- Cu3NbTe2S2 (space group Cmm2): HSE06 hybrid DFT computed direct band gap 2.20 eV, computed band gap in the presence of spin-orbit coupling 1.63 eV
- LuRh4B4 (space group P42/nmc): r2SCAN meta-GGA density 10.14 g/cm^3, energy above the lowest-energy combination of other phases 21 meV atom⁻¹, cohesive energy (E$_{coh}$) 6.27 eV/atom, D(E$_F$) 0.44 per eV per atom
- Zn$_3$GaO$_4$ (space group No. 121), (112) face: r2SCAN meta-GGA r²SCAN adsorption energy E$_{ads}$ of molecularly adsorbed NH$_3$ -1.09 eV
- Cu2Cr3TaS8 (space group R-3m): r2SCAN meta-GGA ΔE$_f$ -1.0 eV/atom
- PrFe$_2$GeC (space group No. 63), (110) face: r2SCAN meta-GGA work function 2.8 eV
- CoIr$_5$ (space group No. 65), (131) face: RPBE H adsorption energy (RPBE) -0.39 eV, S adsorption energy (RPBE) -1.997 eV, ΔE_H* − ΔE_S* (RPBE) 1.61 eV
- HoIn (space group No. 221): r2SCAN meta-GGA shear elastic modulus 23 GPa, Young's modulus of elasticity 62 GPa
- LiTi$_3$O$_6$ (space group No. 8): r2SCAN meta-GGA density 4.00 g/cm^3, energy above the lowest-energy combination of other phases 13 meV atom⁻¹, cohesive energy (E$_{coh}$) 6.42 eV/atom, D(E$_F$) 0.33 per eV per atom
- Nb$_3$Al$_2$ (space group No. 127), (221) face: r2SCAN meta-GGA (remark: perhaps lowered by a distortion) surface energy γ 2.5 J/m^2
- PtTe (space group No. 166): rev-vdW-DF2 cell volume per atom 23 Å^3/atom [experiment: volume = 22.65 Å³/atom (diffraction)]
- CuZn$_2$AlSe$_4$ (space group No. 121): r2SCAN+rVV10 density 5.09 g/cm^3, energy above the lowest-energy combination of other phases 0 meV atom⁻¹, cohesive energy (E$_{coh}$) 3.54 eV/atom
- NiPt15Se16 (space group Fmmm): r2SCAN meta-GGA cell volume per atom 21 Å^3/atom